DFT results

## BaZnAsF [P4/nmm], start: r²SCAN
GW (G0W0 from r2SCAN) results
computed E<sub>gap</sub>: 1.31 eV

## orthorhombic Sr<sub>2</sub>BN<sub>2</sub>Cl [Pnma, orthorhombic]
HSE06 results
computed E<sub>gap</sub>: 3.89 eV

## orthorhombic diselenium hexasulfide [Fddd, orthorhombic]
HSE06 results
computed E<sub>gap</sub>: 2.67 eV

## triclinic Mg<sub>16</sub>Ge<sub>10</sub>Si<sub>6</sub>AsN<sub>31</sub> [P1, triclinic]
HSE06 results
computed E<sub>gap</sub>: 3.62 eV

## triclinic Rb<sub>4</sub>Ba<sub>4</sub>TiNb<sub>2</sub>WO<sub>17</sub> [P1, triclinic]
HSE06 results
computed E<sub>gap</sub>: 4.85 eV

## cubic Zn<sub>4</sub>Cd<sub>4</sub>S<sub>7</sub> [F-43m, cubic]
QSGW results
computed E<sub>gap</sub>: 2.64 eV

## trigonal MoInO<sub>4</sub> [P-3m1, trigonal]
HSE06 results
computed E<sub>gap</sub>: 4.10 eV

## monoclinic MgCa<sub>2</sub>Li<sub>4</sub>Si<sub>2</sub>N<sub>6</sub> [C2/m, monoclinic]
HSE06 results
computed E<sub>gap</sub>: 4.59 eV

## tetragonal PdRb<sub>2</sub>GeO<sub>4</sub> [P4<sub>2</sub>/m, tetragonal]
r2SCAN results
computed E<sub>gap</sub>: 1.69 eV

## hexagonal TaGaNaN<sub>3</sub> [P6<sub>3</sub>mc, hexagonal]
HSE06 results
computed E<sub>gap</sub>: 1.77 eV

## GaTi2VO8 [P2/c]
HSE06 results
computed E<sub>gap</sub>: 3.24 eV

## orthorhombic calcium orthostannate [Pbam, orthorhombic]
HSE06 results
computed E<sub>gap</sub>: 4.53 eV
measured: band gap 5.05 eV

## triclinic GaTlCl<sub>6</sub> [P-1, triclinic]
HSE06 results
computed E<sub>gap</sub>: 1.63 eV

## Ga2Ti2O7 [C2/c]
HSE06 results
computed E<sub>gap</sub>: 5.04 eV

## hexagonal rubidium perchlorate [P6<sub>2</sub>22, hexagonal]
HSE06 results
computed E<sub>gap</sub>: 7.40 eV

## orthorhombic Ge<sub>8</sub>AsTe [Cmc2<sub>1</sub>, orthorhombic]
HSE06 results
computed E<sub>gap</sub>: 0.87 eV

## monoclinic SnGaLaSrO<sub>6</sub> [P2<sub>1</sub>, monoclinic]
r2SCAN results
computed E<sub>gap</sub>: 3.42 eV

## triclinic Te<sub>16</sub>O<sub>33</sub> [P1, triclinic]
HSE06 results
computed E<sub>gap</sub>: 4.21 eV

## Sr7GdMn8Se8O48 [P1]
r2SCAN+U results
computed E<sub>gap</sub>: 1.04 eV

## monoclinic Ga<sub>2</sub>Se<sub>5</sub> [C2/m, monoclinic]
HSE06 results
computed E<sub>gap</sub>: 1.76 eV

## monoclinic VTaO<sub>4</sub> [P2/c, monoclinic]
HSE06 results
computed E<sub>gap</sub>: 2.98 eV

## monoclinic BiYO<sub>4</sub> [P2/c, monoclinic]
HSE06 results
computed E<sub>gap</sub>: 2.16 eV

## trigonal Ba<sub>5</sub>O<sub>4</sub>F<sub>2</sub> [P-3m1, trigonal]
r2SCAN+rVV10 results
computed E<sub>gap</sub>: 2.74 eV

## triclinic Hf<sub>11</sub>NiO<sub>24</sub> [P1, triclinic]
r2SCAN results
computed E<sub>gap</sub>: 1.01 eV

## rhombohedral ordered MgTe<sub>0.2</sub>Se<sub>0.6</sub>S<sub>0.2</sub> [R3m, rhombohedral]
evGW0 results
computed E<sub>gap</sub>: 2.36 eV

## rhombohedral AlMg<sub>3</sub>K<sub>24</sub>I<sub>32</sub> [R3m, rhombohedral]
HSE06 results
computed E<sub>gap</sub>: 1.55 eV

## monoclinic Sn<sub>2</sub>OHCl<sub>2</sub>F<sub>3</sub> [C2/m, monoclinic]
HSE06 results
computed E<sub>gap</sub>: 4.36 eV

## rhombohedral ordered Ba<sub>0.5</sub>Sr<sub>1.5</sub>NBr [R-3m, rhombohedral]
DD-r2SCANH with spin-orbit coupling results
computed E<sub>gap</sub>: 3.06 eV

## Li2Mg22N7F25 [Amm2]
HSE06 results
computed E<sub>gap</sub>: 5.19 eV

## monoclinic ordered Hf<sub>0.25</sub>Ti<sub>0.75</sub>O<sub>2</sub> [P2<sub>1</sub>, monoclinic]
HSE06 results
computed E<sub>gap</sub>: 4.06 eV

## NbXeF7 [P-1]
DD-RSH-CAM with spin-orbit coupling results
computed E<sub>gap</sub>: 7.77 eV

## L12 Ga<sub>3</sub>Sc [Pm-3m, cubic]
BEEF-vdW results
computed E<sub>gap</sub>: 0.00 eV
measured: band gap 0 eV (a metal, no gap)